First-principles data

AlLuMgO4 (Imma) (-1% strain applied along the [010] axis) was studied in r2SCAN50, where its theoretical minimum direct energy gap equals 8.506 eV. Within HSE06, Rb2S (rubidium sulphide) (Fm-3m) (keeping the K2S lattice) is found to have a theoretical minimum direct energy gap of 3.814 eV. Within r2SCAN0, SnSi2 (P3m1) (+3.6% biaxial strain parallel to (0001)) (remark: doubtful) is found to have a theoretical minimum direct energy gap of 0.983 eV. CdBa2TeO6 (R-3) (+3.6% (0001) biaxial strain, out-of-plane dimension fixed) was studied in HSE06, where its theoretical minimum direct energy gap equals 2.446 eV. As measured, unstrained CdBa2TeO6 (I4/m) has a band gap of 3.3 eV (powder, diffuse reflectance). Within HSE06, ordered In0.5Al0.25Ga0.25S (C2) is found to have a theoretical minimum direct energy gap of 1.284 eV. AgGaPH (P3m1) (on the lattice of KGaPH) was studied in PBEsol, where its theoretical minimum direct energy gap equals 0.563 eV. Within r2SCAN0, HgCd2Mg3Te6 (P3m1) is found to have a theoretical minimum direct energy gap of 2.197 eV. Within PBE0, Al2CaC2 (P-3m1) (-2.4% biaxial strain parallel to (0001)) is found to have a theoretical minimum direct energy gap of 3.525 eV.